Computed values

Compound & Symmetry & System & Method & Result & lab value \\
\hline
CuPd5 & Cmmm & - & DFT-PBEsol & volume per atom 14.0 Å³/atom & - \\
Hg5MgSe6 & R3 & - & DFT-PBEsol & formation enthalpy -0.35 eV atom⁻¹ & - \\
Cu5Au5Sn2 & P2 & - & DFT-HSE06 & calculated Eg 0.00 eV & - \\
C15 Fe2Hf & Fd-3m & - & v2-sregTM & magnetization M 1.13 Bohr magnetons per atom & saturation moment per atom = 1.12 μB (4.2 K, saturation magnetization) \\
rhombohedral Lu6MoO12 & R-3 & - & DFT-r2SCAN & calculated Eg (direct) 2.276 eV & - \\
Sn2TiTaSe8 & C2/m & - & DFT-r2SCAN & mean distance between the tantalum site and the 6 closest atoms 2.596 angstrom & - \\
CoPt7 & I4/mmm & using the Rh7Co cell parameters & PBEsol+DMFT & largest paramagnetic-state d-shell local moment at long times 1.628 μB; largest instantaneous d-shell magnetic moment 1.882 μB; quasiparticle mass enhancement factor m*/mb 2.354 & - \\
Cr2ScGe2 & I4/mmm & (001)-plane biaxial strain: -1.5% & optB88-vdW & volume per atom 16.0 Å³/atom & - \\